[HSE06] gurimite (Ba3V2O8): theoretical band gap = 5.38 eV [measured: band gap 3.8 eV (powder, diffuse reflectance)]
[r²SCAN+rVV10] CsLiTlAsO4 (space group Cmc21): theoretical band gap = 4.31 eV
[HSE06] Na2Sr2PbO5 (space group P-1, no. 2): theoretical band gap = 2.91 eV
[HSE06] LuAgTe2 (space group I41/amd, no. 141): theoretical band gap = 0.77 eV